| Formula | Symmetry | Case | observed | Theory | Remark | Result |
|---|---|---|---|---|---|---|
| HgZnS₂ | I4̄2d, no. 122 | - | - | r2SCAN+rVV10 | - | theoretical bandgap 1.0 eV |
| diselenium pentoxide | P2₁/c, no. 14 | - | - | HSE06+D3 | - | theoretical bandgap 4.8 eV |
| CaIr₂P₂ | P3₂21, no. 154 | - | volume 17.74 Å³/atom (diffraction) | DFT (r2SCAN) | - | cell volume per atom 18 Å3/atom |
| nitrosonium hexafluorophosphate | P2₁, no. 4 | - | - | hybrid DFT (HSE06) | - | theoretical Eg^dir 4.81 eV |
| La3YCr4O16 | P-4 | - | - | r2SCAN+U | - | incompressibility 139 GPa |
| SiO(SO₃) | Pna2₁, no. 33 | gap: G0W0 | - | derived from HSE06, and from the Bethe-Salpeter equation (on r2SCAN's bands, from G0W0's gap), with any spin-orbit correction | - | E_opt (lowest bright exciton, with any SOC correction) 6.11 eV |
| molybdenum(III) oxide | R3̄c, no. 167 | - | - | r2SCAN+U | - | D_calc 6.62 g/cm3; energy relative to competing phases -79 meV/atom |
| KYTe4 | P4/nbm | (112) surface | - | r2SCAN+rVV10 | may be polar | surface energy γ 0.5 J m-2 |
| CoRuSi₂ | R3, no. 146 | - | - | DFT (r2SCAN) | - | magnetic moment per atom 0.2 μ_B/atom |
| Dy₂WO₆ | C2/c, no. 15 | - | - | hybrid DFT (HSE06) | 4f levels left out | theoretical Eg^dir 4.10 eV |
| RbTeO₃ | Fm3̄m, no. 225 | - | - | DFT (r2SCAN) | - | shear modulus μ 86 GPa; elastic modulus 215 GPa |
| MgZr₃N₄ | Pm3̄m, no. 221 | - | - | DFT (r2SCAN) | - | magnetic moment per atom 0.0 μ_B/atom |
| AlHf₇N₈ | P3m1, no. 156 | - | - | DFT (r2SCAN) | - | difference in %R between polarizations (λ = 800 nm) 2 points |
| CsRbCdSiSe₄ | Pca2₁, no. 29 | - | - | r2SCAN+rVV10 | - | D_calc 4.46 g/cm3; energy relative to competing phases 27 meV/atom; cohesion energy 3.35 eV/atom |
| In₂GeTe₃ | Imm2, no. 44 | - | - | DFT (r2SCAN) | - | magnetic moment per atom 0.0 μ_B/atom |
| RuOs₃Si₄ | R3, no. 146 | - | - | DFT (r2SCAN) | - | magnetic moment per atom 0.0 μ_B/atom |
| Li4Zr5N7 | P-3m1 | - | - | DFT (r2SCAN) | - | shear modulus μ 134 GPa; elastic modulus 321 GPa |
| SnF₃ | R3̄, no. 148 | - | - | hybrid DFT (HSE06) | - | theoretical Eg^dir 5.94 eV; theoretical Eg^SOC 5.42 eV |
| CdSn₃GeTe₃Se₂ | P3m1, no. 156 | - | - | r2SCANh | - | formation energy from the elements -0.3 eV/atom |
| BeAlAsTe | P6₃mc, no. 186 | - | - | DFT (r2SCAN) | - | magnetic moment per atom 0.0 μ_B/atom |
| C54 niobium disilicide | Fddd, no. 70 | - | - | r2SCAN, with independent particles | - | thin-film extinction coefficient (k) at λ = 365 nm 2.53; n_film(365 nm) 3.77 |
| platinum(II) iodide | I4/mmm, no. 139 | - | - | DFT (r2SCAN) | - | cell volume per atom 35 Å3/atom |
| BaGa₄O₇ | C2/c, no. 15 | - | - | hybrid DFT (HSE06) | - | theoretical Eg^dir 4.25 eV |
| ZnPd₂S₃ | I4̄m2, no. 119 | - | - | hybrid DFT (HSE06) | - | theoretical Eg^dir 2.05 eV |